Computed values

At the SCAN level, a (001)-oriented NaCl-type tin selenide surface (12.0 Å film) shows a calculated band gap of 0.7 eV. In the lab, bulk SnSe (orthorhombic GeS type, Pnma) shows a band gap of 0.9 eV. According to PBE+D3(BJ), In3Ga3As5P (Cm) has a calculated band gap of 0.0 eV. According to HSE, a (100)-oriented silicon carbide surface (No. 12) (10.0 Å film) has a calculated band gap of 1.6 eV. As measured, bulk SiC (4H, P63mc) has a band gap of 3.26 eV (300 K). At the GGA-PBEsol level, a (100)-oriented ordered Hf<sub>0.5</sub>Ti<sub>0.5</sub>O<sub>2</sub> surface (No. 5) (7.3 Å film) shows a calculated band gap of 3.1 eV. Experimentally, Hf0.5Ti0.5O2 (orthorhombic, Pbcn) has an optical gap of 3.42 eV (film, annealed, indirect allowed transition, XPS Hf:Ti 0.38:0.62, optical absorption). According to PBE+D3(BJ), ordered Zr<sub>0.5</sub>Ti<sub>0.5</sub>S<sub>3</sub> (No. 6) has a calculated band gap of 0.6 eV. At the HSE level, a (100)-oriented zirconium diselenide surface (No. 14) (12.8 Å film) shows a calculated band gap of 1.0 eV. In the lab, bulk ZrSe2 (phase not stated) shows a band gap of 1.2 eV (single crystal, 298 K, indirect, E perpendicular to c, optical transmission). At the PBE+D3(BJ) level, a (11-20)-oriented cesium hexafluorobismuthate surface (No. 148) (8.2 Å film) shows a calculated band gap of 2.8 eV. According to HSE06@PBE, anatase HfO2 (I41/amd) has a calculated band gap of 6.2 eV. Measurements on HfO2 (monoclinic, P21/c) find a band gap of 5.7 eV. At the r²SCAN level, BiSbP<sub>2</sub>O<sub>10</sub> (No. 2) shows a calculated band gap of 1.7 eV. At the revPBE+D3(BJ) level, zinc-blende ZnS (No. 216) shows a calculated band gap of 2.4 eV. When it is measured, the band gap is 3.7 eV (295 K, optical transmission). At the MS2 level, ordered Al<sub>0.25</sub>Ga<sub>0.75</sub>P (No. 215) shows a calculated band gap of 2.0 eV. At the SCAN level, a (001)-oriented rock-salt lead selenide surface (No. 225) (15.4 Å film) shows a calculated band gap of 0.9 eV. As measured, bulk PbSe (halite, Fm-3m) has a band gap of 0.26 eV (298 K). At the GGA-PBE level, Ga<sub>2</sub>In<sub>3</sub>AsSb<sub>4</sub> (No. 8) shows a calculated band gap of 0.0 eV. At the GGA-PBE level, a (100)-oriented ordered Sn<sub>0.5</sub>Ge<sub>0.5</sub>O<sub>2</sub> surface (No. 65) (6.5 Å film) shows a calculated band gap of 1.1 eV. According to RPBE, a sheet of Ta2Nb2TeSe7 has a calculated band gap of 0.0 eV. According to HSE06@PBE, a (11-20)-oriented Cd<sub>3</sub>SeTe<sub>2</sub> surface (No. 156) (4.6 Å film) has a calculated band gap of 2.6 eV.